Computed values

tetragonal GaMnSn (I4/mmm, #139) | PET-OMat-S (machine-learned potential) | Voigt–Reuss–Hill shear modulus: 42.76 GPa | E_VRH: 103.0 GPa | elastic constant C11: 95.49 GPa | elastic constant C12: 50.12 GPa | elastic constant C13: 19.71 GPa | elastic constant C33: 155.5 GPa
tetragonal Co7Fe4Pt3 (P4mm, #99) | AM05 | average DOS within approximately ±0.4 eV of the Fermi level: 0.983 states/eV per atom | spin polarization near the Fermi level: -59.83 % | largest local magnetic moment (spin contribution): 2.720 Bohr magnetons
hexagonal KSbZn (P-6m2, #187), (11-20) surface, 11.2 Å thick film | HSEsol | calculated minimum vertical band gap: 1.180 eV
BaSr5Mg4 (P4/mmm), neutral Sr interstitial, 40-atom cell, from the pure elements | TM (remark: doubtful: it includes the strain energy of another functional's geometry) | formation energy E_f: 1.46 eV
YNi4Ga6 (P-6m2), neutral Ni vacancy (9-fold site), 33-atom cell, from the pure elements | PBEsol | formation energy E_f: 0.86 eV
orthorhombic AlCo4RuSi4 (Amm2, #38) | PBEsol | magnetic moment: 0.20 μ_B/atom
tetragonal CaMnP2Rh (I-4m2, #119), (1 0 0) surface, 7.9 Å thick film | LDA (remark: doubtful: it includes the strain energy of another functional's geometry) | surface formation energy: 1.95 J/m²
BiGaSb2Se6, neutral Se-on-Sb antisite defect (Se(Sb)) (6-fold site) in a sheet, 20-atom supercell, elemental reference states | SevenNet-0 (machine-learned potential) | formation energy E_f: 0.68 eV
AlC3Ta4 MAX phase | PBEsol | average DOS within approximately ±0.4 eV of the Fermi level: 0.313 states/eV per atom
rhombohedral Ni2O8SrV2 (R-3, #148), neutral Ni vacancy defect (Va(Ni)), periodic cell with 52 atoms | r2SCAN | average nearest-neighbor outward relaxation at the defect site: 0.148 Å | maximum host-atom displacement: 0.178 Å
hexagonal CuGdO2 (P63/mmc, #194), Eu replacing Gd (Eu(Gd)), 1 of 8 replaced | OFR2 | net μ_spin per cell: 55 Bohr magnetons | largest local magnetic moment (spin contribution): 6.631 Bohr magnetons
L12 TaCo3 (Pm-3m), Na substituting for Ta, 1 in 8 | HSE06 | average DOS within approximately ±0.4 eV of the Fermi level: 0.306 states/eV per atom
monoclinic Bi2SeTe2 (P21/m, #11), (1 0 0) surface, 12.3 Å thick film | optB86b-vdW | IP: 5.14 eV
BaLaNO (Pca21) | PBEsol | hole eff. mass (directional harmonic avg.): 1.601 m₀ | Voigt–Reuss–Hill shear modulus: 12.69 GPa | E_VRH: 35.54 GPa | VRH Poisson's ratio: 0.400 | longitudinal wave velocity of the polycrystalline aggregate: 3.706 km/s
cubic CoGaSn (F-43m, #216), Zn replacing Ga (Zn(Ga)), 1 of 8 replaced | rev-vdW-DF2 | average DOS within approximately ±0.4 eV of the Fermi level: 0.716 states/eV per atom
BaCaPt (P4/nmm), (101) surface, 12.2 Å film | r²SCAN+SOC (remark: doubtful) | average DOS within approximately ±0.2 eV of the Fermi level: 0.466 states/eV per atom
NiAs-type STi, Fe replacing Ti (Fe(Ti)), 1 of 18 replaced | HSE06 | largest local magnetic moment (spin contribution): 3.104 Bohr magnetons
tetragonal As4Ca2Cu3Ni (P-4m2, #115), Au replacing Cu (Au(Cu)) (4-fold site), 1 of 12 replaced | HSE03 | average DOS within approximately ±0.4 eV of the Fermi level: 0.335 states/eV per atom
monoclinic MoSe4Ti (C2/m, #12) | r²SCAN+rVV10 | ΔH_f: -0.89 eV atom⁻¹
HoB12 (Fm-3m) | r2SCAN | ΔH_f: -0.28 eV atom⁻¹
orthorhombic ordered HgS0.25Se0.75 (Pmn21, #31), As replacing Se (As(Se)) (site 1 of 2), 1 of 12 replaced | HSE06 | calculated E_LUMO − E_HOMO: 0.000 eV
monoclinic Sc2Se3 (P21/m, #11), (0 1 0) surface, 3.8 Å thick film | PBEsol | calculated minimum vertical band gap: 1.873 eV [expt.: bulk Sc2Se3 (Fddd): band gap = 2.13 eV]
monoclinic CaO3Sn (P21/c, #14), S replacing O (S(O)) (next to 1 Sn), 1 of 24 replaced | r²SCAN-L | calculated largest E_g near the Fermi energy: 2.371 eV | calculated E_LUMO − E_HOMO: 2.371 eV [expt.: undoped CaO3Sn (Pnma): band gap = 4.4 eV (powder, diffuse reflectance)]
hexagonal AsCaPt (P-6m2, #187), (11-20) surface, 4.2 Å thick film | LDA | work function: 3.85 eV
trigonal Sb2SeY3 (P-3m1, #164), (11-20) surface, 6.4 Å thick film | HSE06 | work function: 3.51 eV
Al2SiO5 (Pnnm), Cd substituting for Al (5-fold site), 1 in 8 | LDA (remark: doubtful: it includes the strain energy of another functional's geometry) | substitution energy E_sub: 8.23 eV
CsRb4F5 (C2/m), neutral Cs-on-Rb antisite (site 2 of 2), 30-atom cell | HSE06 | calculated largest E_g near the Fermi energy: 7.395 eV | calculated E_LUMO − E_HOMO: 7.395 eV
Ga2S2Te, I replacing Te (I(Te)) in a sheet, 1 of 12 replaced | rev-vdW-DF2 | average DOS within approximately ±0.4 eV of the Fermi level: 0.257 states/eV per atom
tetragonal FeScSi (P4/nmm, #129), neutral Sc self-interstitial (Sc(i)), periodic cell with 24 atoms | AM05 | average DOS within approximately ±0.4 eV of the Fermi level: 0.770 states/eV per atom
monoclinic CaI4Li2 (C2/m, #12) | LAK (remark: doubtful: it includes the strain energy of another functional's geometry) | ΔH_f: -1.69 eV atom⁻¹
tetragonal ordered Hf0.5Zr0.5Ga (I41md, #109), (1 1 0) surface, 6.8 Å thick film | HSE06 | work function: 4.50 eV
trigonal AsHgSb (P3m1, #156) | HSE06 (remark: doubtful) | average DOS within approximately ±0.4 eV of the Fermi level: 0.231 states/eV per atom